Computed values

Within PBEsol, a (001) slab of Sc₃BiTe₂ (Immm) (18.6 Å film) is found to have a work function Φ of 3.3 eV. Within rev-vdW-DF2, a sheet of RhNbSe2Te2 (Pm) (2 layers) is found to have an average DOS within approximately ±0.2 eV of the Fermi level of 0.181 states/eV per atom. Within MACE-MPA-0 (machine-learned potential), a neutral Zn vacancy (site 2 of 2) in Mg3Zn4O7 (Imm2) (28-atom cell, from the pure elements) is found to have a formation energy of 4.8 eV. Within GAM, a neutral Cu interstitial (Cuᵢ) in TiCu₃S₄ (P4̄3m) (32-atom cell, from the pure elements) (remark: doubtful: it includes the strain energy of another functional's geometry) is found to have a formation energy of -0.1 eV. Within r2SCAN, a (311) slab of Ag₃Te (Pm3̄m) (7.7 Å film) is found to have an E_vac − E_CBM of 4.9 eV. Within LDA, La₄AlSn₃ (Pmm2) is found to have an average DOS within approximately ±0.4 eV of the Fermi level of 0.845 states/eV per atom. Y5Te (P4/mmm) was studied in r2SCAN, where its volume equals 31 Å³ per atom. A (110) slab of V₄Pt₅Au (P4/mmm) (3.8 Å film) was studied in PBEsol+DMFT, where its largest lasting magnetic moment of any d shell in the paramagnetic regime equals 0.833 μB, its maximum equal-time d-shell moment equals 2.115 μB and its quasiparticle mass enhancement factor m*/mb equals 1.584. Ga substituting for Sn in BaHgSnS4 (Ama2) (1 in 4) was studied in HSE06, where its calculated width of the largest electronic gap close to EF equals 2.747 eV and its calculated highest occupied to lowest unoccupied eigenvalue gap equals 0.000 eV. In the lab, undoped BaHgSnS4 (Ama2) shows a band gap of 2.77 eV (powder). Within PBEsol, substitutional Zn on the Ga site (Zn_{Ga}) (site 4 of 7) in Ga₇AlP₂As₆ (R3m) (1 in 21) (remark: doubtful) is found to have a substitution energy E_sub of 0.7 eV. Within HSE12s, a (100) slab of RhPt₃ (I4/mmm) (9.7 Å film) is found to have a work function Φ of 5.7 eV. Fe substituting for Co (4-fold site) in Co5B2P (Fmmm) (1 in 20) was studied in r2SCAN, where its average DOS within approximately ±0.4 eV of the Fermi level equals 0.590 states/eV per atom, its spin polarisation near the Fermi level equals -42.84 %, its total spin moment per cell equals 23.33 μB and its largest on-site spin moment equals 2.852 μB.